## trigonal Zr₂TiC₃ (zirconium titanium carbide) (P3̄m1), (101̄1) surface plane, top layer Zr, then C and Zr
r2SCAN results
work function: 2.86 eV

## triclinic Cu₂WO₄ (copper tungsten oxide) (P1̄), (001) surface plane, top layer half a layer of Cu, then CuO, from the bulk band edges
r2SCAN results
electron affinity: 4.02 eV

## orthorhombic Fe1 Ni1 O5 P1 (Pnma)
r2SCAN+U results
volume: 10.8 Å³/atom
lab value: volume = 10.75 Å³/atom (diffraction)

## scheelite-type YVO₄ (I4₁/a), F on the O site (F_O)
r2SCAN with HSE06 band edges results
unpaired electrons (charge +1): 0.00
unpaired electrons (charge 0): 1

## Be2C (Fm-3m), Al on C's site
HSE06 results
transition level above valence band (+2/+1): 0.33 eV
transition level below conduction band (+2/+1): 1.58 eV
transition level above valence band (+1/0): 0.88 eV
transition level below conduction band (+1/0): 1.04 eV
transition level above valence band (0/-1): 1.28 eV
transition level below conduction band (0/-1): 0.63 eV

## cubic ZnTa₂N₄ (zinc tantalum nitride) (Fd3̄m), (111) surface plane, top layer half a layer of Ta, then Zn, from the bulk band edges
HSE06 results
ionization energy: 3.70 eV

## wurtzite AlN (P63mc), Ge on Al's site next to Hf on Al's site
PBE0 results
transition level above valence band (+2/0): 4.29 eV
transition level above valence band (0/-1): 5.11 eV
transition level above valence band (-1/-2): 5.74 eV

## orthorhombic Y-Co-Al compound Y₂Co₃Al₉(110) (Cmcm), top layer Al, then YCo₂Al₅
r2SCAN results
tensile surface stress averaged over directions: 2.5 N/m

## Mg2Cd3TeS4 (I-4m2), Fe on Mg's site, in the growth that favours it most
r2SCAN+rVV10 with HSE06 band edges results
formation energy with Fermi level in mid gap: 0.26 eV

## orthorhombic Ba1 S3 Te1 (Pnma), Cl on the S site (Cl_S), Wyckoff 4c, x = 0.13, y = 0.25, z = 0.56, in the chemical potential limit that most favors the defect
r2SCAN+rVV10 with HSE06 band edges results
formation energy with Fermi level in mid gap: 1.12 eV

## ZB GaAs, interstitial H atom (Hᵢ)
r2SCAN results
transition level above valence band (+1/-1): 0.70 eV

## monoclinic O8 P2 Sr1 V1(001) (C2/m), top layer half a layer of Sr, then O, from the bulk band edges
HSE06 results
ionization energy: 5.42 eV